Calculated properties

[PET-OMAD-S (machine-learned potential)] rock-salt niobium carbide in Fm-3m: volume per atom = 11.0 Å^3/atom; vs experiment: volume = 11.16 Å³/atom (diffraction)
[PET-OMat-S+D3(BJ) (machine-learned potential)] tetragonal MgHgTe2 (magnesium mercury telluride) in P-4m2, under biaxial strain of +0.5% in the (001) plane: volume per atom = 34.1 Å^3/atom
[HSE] monoclinic intermetallic EuCu2Sn2 in C2/m: calculated energy band gap = 0.00 eV
[GFN1-xTB (tight binding)] zinc-blende AlP in F-43m, -2.4% biaxial strain in the (111) plane: volume per atom = 20.8 Å^3/atom
[HSE] tetragonal intermetallic CoNi2Cu in P4/mmm: density of electronic states g(E) within roughly 0.4 eV on either side of the Fermi level = 0.391 states/eV per atom, spin polarisation near the Fermi level = -46.25 %, largest single-site spin moment (m_max) = 2.269 Bohr magnetons
[MACE-MPA-0 (machine-learned potential)] cubic intermetallic Au7Cu in Fm-3m: softest optical mode frequency at q = 0 (negative if unstable) = 36.82 cm⁻¹
[LDA] tetragonal Ga2PN in P4/mmm: volume per atom = 13.1 Å^3/atom
[MACE-MPA-0 (machine-learned potential)] tetragonal intermetallic Cu3Ag in I4/mmm: volume per atom = 13.6 Å^3/atom
[DD-RSH-CAM] Sb3AsO4F4 in P1: calculated minimum direct band gap = 6.104 eV
[GGA-PBEsol] tetragonal intermetallic Sc3CoIn2 in P4/mmm: polycrystalline transverse sound velocity = 2.552 km s⁻¹, Debye temperature derived from elastic moduli = 316.4 K
[HSE] BaAl2O4 in P6322, +1.5% uniaxial strain along [0001]: calculated minimum direct band gap = 5.767 eV, strain energy = 1.975 meV per atom, σ (uniaxial, tension positive) = 3.046 GPa; vs experiment: unstrained BaAl2O4 (P63): band gap = 5.8 eV (approximate)
[GAM] rhombohedral Na2AgTlCl6 (sodium silver thallium chloride) in R3 (remark: doubtful): orientationally averaged effective hole mass (harmonic average) = 2.730 m_0
[HISS] Ag8CuNi in Cmmm, +3% biaxial strain in the (001) plane: volume per atom = 16.7 Å^3/atom
[r²SCAN] RhPd5 in P4/mmm, -2% biaxial strain in the (100) plane: softest optical mode frequency at q = 0 (negative if unstable) = 73.41 cm⁻¹
[BEEF-vdW] cubic intermetallic TiAuNiAl in F-43m: ΔHf = -0.43 eV per atom
[EAM (force field)] Zr5Pt3 in P-4m2: softest optical mode frequency at q = 0 (negative if unstable) = 22.96 cm⁻¹
[GGA-PBEsol] tetragonal LaPdZnGe2 (lanthanum palladium zinc germanide) in I-4m2: density of electronic states g(E) within roughly 0.2 eV on either side of the Fermi level = 0.249 states/eV per atom
[SevenNet-l3i5 (machine-learned potential)] trigonal BaV2F6 (barium vanadium fluoride) in P-31m (remark: not the ground state): softest optical mode frequency at q = 0 (negative if unstable) = 88.01 cm⁻¹
[PET-OMat-S (machine-learned potential)] triclinic MgHgSn2As3P in P1, under biaxial strain of +1.5% in the (001) plane: strain energy = 2.456 meV per atom, average in-plane normal stress (+ tensile, − compressive) = 0.904 GPa
[WC] cubic intermetallic Y2CuAu in Fm-3m: density of electronic states g(E) within roughly 0.2 eV on either side of the Fermi level = 0.559 states/eV per atom, average band velocity magnitude at EF = 4.393 10⁵ m/s
[r²SCAN] Ga4GeSb2Se in I-42m: electron effective mass m* = 0.03 m_0
[vdW-DF-cx] Mn2Co4In3Ga3 in I4/mmm: density of electronic states g(E) within roughly 0.4 eV on either side of the Fermi level = 0.657 states/eV per atom, spin polarisation near the Fermi level = -12.02 %, largest single-site spin moment (m_max) = 2.798 Bohr magnetons
[r²SCAN] hexagonal KAuCl2 (potassium gold chloride) in P63/mmc (remark: doubtful): orientationally averaged effective hole mass (harmonic average) = 2.328 m_0
[GGA-PBEsol] tetragonal In4Ga3AlAs8 (indium gallium aluminum arsenide) in P-4m2: bulk modulus B0 = 61 GPa
[r²SCAN] hexagonal intermetallic CaPt3Al2 in P6/mmm (remark: doubtful): density of electronic states g(E) within roughly 0.4 eV on either side of the Fermi level = 0.249 states/eV per atom
[GGA-PBEsol] trigonal Mg2Hg4Se5Te in P3m1: softest optical mode frequency at q = 0 (negative if unstable) = 15.04 cm⁻¹
[GGA-PBEsol] LaAgZn2 in R-3m: ΔHf = -0.24 eV per atom
[HSE] monoclinic La3YO6 (lanthanum yttrium oxide) in Cm: volume per atom = 15.6 Å^3/atom
[LDA] monoclinic HgAsOSe in C2: volume per atom = 19.4 Å^3/atom
[GGA-PBEsol] tetragonal SiGe3 in I-42d: ΔHf = 0.01 eV per atom
[BLYP] tetragonal intermetallic Ta7Pt in I4/mmm, uniaxial strain ∥ [100]: -1.5%, transverse dimensions constant: density of electronic states g(E) within roughly 0.2 eV on either side of the Fermi level = 0.730 states/eV per atom, strain energy = 3.619 meV per atom, σ (uniaxial, tension positive) = -4.544 GPa
[BLYP] K2TiRuO6 in Fm-3m: volume per atom = 12.4 Å^3/atom